When Sn (space group C2/m) is calculated with LDA, the mean atomic volume is 34 Å³ per atom. In experiments on Sn (I41/amd), the volume is 27.05 Å³/atom (diffraction).
We ran rev-vdW-DF2 on CuHS (space group Aem2) and found that its direction-averaged hole mass mh (harmonic mean) is 0.594 m_0, its Hill-averaged shear modulus GH is 7.54 GPa, its modulus of elasticity (Hill average) is 19.89 GPa and its Poisson's ratio (Voigt–Reuss–Hill average) is 0.319.
We ran GAM on Au2AgZn (space group P4/mmm) and found that its mean density of states in a window of roughly ±0.2 eV centred on EF is 0.285 states/eV per atom and its Fermi-surface average of vF is 10.49 10⁵ m/s.
We ran MACE-MPA-0 (machine-learned potential) on Nb3Co (space group P4/mmm) (remark: without LO-TO splitting) and found that its highest optical phonon frequency at Γ is 242 cm^-1.
We ran rMS-RPBEl on Ag2BiGaSe4 (space group C2/m) (on the lattice of Ag2BiInSe4) and found that its mean density of states in a window of roughly ±0.2 eV centred on EF is 0.187 states/eV per atom.
When Ru2PtAl3 (space group P4/mmm) (at 10 GPa) is calculated with WC, the mean density of states in a window of roughly ±0.2 eV centred on EF is 0.461 states/eV per atom.
We ran PBEsol on MoRh2Al3 (space group P4/mmm) and found that its mean atomic volume is 14 Å³ per atom.
We ran mBJ on ZnSnP2 (space group Aem2) and found that its calculated Eg (direct) is 1.167 eV. Experiment gives ZnSnP2 (I-42d) a band gap of 1.66 eV.
We ran PET-OMat-S+D3(BJ) (machine-learned potential) on Ca4As2ClI (space group R-3m) and found that its lowest zone-center optical phonon frequency (negative if imaginary) is 46.76 cm^-1.
We ran r²SCAN+D3(BJ) on WSe2 (space group P-6m2) (-1.5% biaxial strain in the (0001) plane) and found that its mean atomic volume is 21 Å³ per atom. Experiment gives unstrained WSe2 (P63/mmc) a volume of 20.26 Å³/atom (diffraction).
We ran PBEsol on PdTe2 (space group P-3m1) (+0.75% shear strain between [0001] and [1-100]) (remark: doubtful) and found that its Fermi-surface average of vF is 6.361 10⁵ m/s.
When C9H8INO2S (space group P-1) is calculated with r²SCAN50+SOC, the calculated energy gap is 6.0 eV.
When Sc4AuAg2Cd (space group R-3m) (+3% uniaxial strain along [0001]) is calculated with r2SCAN, the mean density of states in a window of roughly ±0.2 eV centred on EF is 0.735 states/eV per atom, the energy difference ΔE with respect to the unstrained lattice is 7.310 meV/atom and the stress along the uniaxial loading direction (positive for tension) is 3.650 GPa.
We ran M06-SX on RbAsS3 (space group Immm) (remark: doubtful) and found that its electron effective mass m* is 1.38 m_0.
We ran r²SCAN-L on Zn3Mg2S4Se (space group I-4m2) and found that its calculated energy gap is 2.7 eV.
We ran PET-OMat-S+D3(BJ) (machine-learned potential) on Ba3ZrTi2O9 (space group Amm2) (+1% biaxial strain in the (001) plane) and found that its mean atomic volume is 14 Å³ per atom.